Formula	Symmetry	System	expt.	Method	Atomic volume [Å³/atom]
Ca3Y	Cmmm, #65	-	-	DFT-PBEsol	37.1
Ca2LaNbO6	P21/c, #14	-1% uniaxial strain along [001]	-	DFT-PBEsol	13.7
Zr3GeO8	I-42m, #121	at 4.5 GPa	Zr3GeO8 (I-42m) at ambient pressure: volume = 10.91 Å³/atom (diffraction)	MACE-MPA-0+D3(BJ) (machine-learned potential)	11.0
KVCl6	F-43m	+2% uniaxial strain along [111]	-	SevenNet-0 (machine-learned potential)	31.0
AuIn4P2	C2/m, #12	-	-	DFT (r2SCAN)	24.0
Cu6InSn	P-6m2	-	-	DFT (r2SCAN)	14.0
Ti2Co3Al	Cmmm, #65	-	-	DFT-PBEsol	12.3
AgAu5In4Sb4	P-1, #2	at 1.5 GPa	-	PET-MAD-S 1.6 (machine-learned potential)	23.7
KHCl2	R-3m, #166	-	-	DFT (r2SCAN)	30.7
Al2TeSe	P63mc, #186	-	-	DFT (LDA)	26.8
Cs6AgAuO2	P-6m2	-	-	DFT (r2SCAN)	39.3
Bi3S4	R-3m	+1.6% biaxial strain in the (0001) plane	-	rVV10	27.4
In3Ga3Al4P6Sb4	Cm, #8	-	-	PET-OMat-S (machine-learned potential)	26.0
CSe2	Pa-3	-	-	r2SCAN+rVV10	29.4
CaSnO3	R-3, #148	-3% biaxial strain in the (0001) plane	unstrained CaSnO3 (R-3): volume = 13.29 Å³/atom (diffraction)	hybrid DFT (HSE06)	13.0
Sc2Ru6B	Fm-3m, #225	-	-	DFT (r2SCAN)	14.2